DFT results

orthorhombic KAgO2 (space group Cmcm, No. 63); LDA; mean atomic volume: 17 Å3/atom
PbVO3 (space group P4/nmm); r²SCAN; mean atomic volume: 15 Å3/atom [expt.: PbVO3 (P4mm): volume = 13.49 Å³/atom (293 K, diffraction)]
orthorhombic Na2ZnS2 (space group Ibam, No. 72); r2SCANh; mean atomic volume: 21 Å3/atom
orthorhombic K2Mn3O4 (space group Ibam, No. 72); r2SCAN+rVV10; mean atomic volume: 14 Å3/atom
monoclinic PrMn2(AsO4)3 (space group C2/c, No. 15); r²SCAN; mean atomic volume: 14 Å3/atom
orthorhombic YGa3Al4O12 (space group Pmmn, No. 59), no spin; r²SCAN; mean atomic volume: 9 Å3/atom
cubic KClO3 (space group P213, No. 198); PBE; mean atomic volume: 20 Å3/atom [expt.: KClO3 (P21/m): volume = 17.05 Å³/atom (diffraction)]
cubic CaTiF6 (space group Fm-3m, No. 225); PBE0; mean atomic volume: 18 Å3/atom [expt.: CaTiF6 (R-3m): volume = 16.99 Å³/atom (diffraction)]